NaYF2I2 [R3m] | PBE+D3(BJ) | formation enthalpy -2.49 eV atom⁻¹
RuIrCuNi [P4mm] | SevenNet-l3i5 (machine-learned potential) | volume per atom 13.0 Å3/atom
Mn5Co3N2 [Pmm2] | AM05 (remark: doubtful: it includes the strain energy of another functional's geometry) | formation enthalpy -0.13 eV atom⁻¹
HfPb5C3Ge3 [P3m1], at 4 GPa | GGA-PBEsol | N(E) within ~0.4 eV of EF 0.444 states/eV per atom
InAl4BN6 [P3m1] | GGA-PBE | density 4.094 g/cm³ | average distance from each atom to its closest neighbor 1.839 Å | cell parameter a 3.124 Å | lattice constant c 15.24 Å | mean In-site bond distance (CN = 4) 2.100 Å
NbW [Pm-3m] | PW91 (remark: doubtful: it includes the strain energy of another functional's geometry) | structural energy difference relative to the Cmmm form 4.31 meV per atom
MnS [Cmc2_1], uniaxially strained by -2.25% along [100] | GGA-PBE | net magnetization 0.00 μB/atom
ordered Hg0.2Cd0.8Te [I-4], in the unit cell of HgZn4Te5 | GGA-PBEsol | hole conductivity effective mass (directional harmonic mean) 0.144 m_e
ordered TiSi0.625Ge0.375 [Pm] | GGA-PBE | minimum first-shell coordination distance d_min of Ti 2.571 Å | d_max from Ti to its first coordination shell 3.104 Å
CuO [P4_2/mmc], biaxially strained by -2.25% in the (001) plane | MACE-MPA-0 (machine-learned potential) | volume per atom 10.9 Å3/atom [expt.: unstrained CuO (C2/c): volume 10.13 Å³/atom (diffraction)]
Sr2BiTaO6 [Amm2], biaxially strained by +1% in the (010) plane | GGA-PBEsol | cell parameter a 8.255 Å | b-axis lattice constant 6.113 Å | lattice constant c 6.587 Å | density 6.605 g/cm³ | average distance from each atom to its closest neighbor 2.083 Å | minimum first-shell coordination distance d_min of Bi 2.195 Å
MgCdZn2O4 [Pmm2], -2% biaxial strain in the (100) plane | LDA (remark: doubtful) | hole conductivity effective mass (directional harmonic mean) 0.593 m_e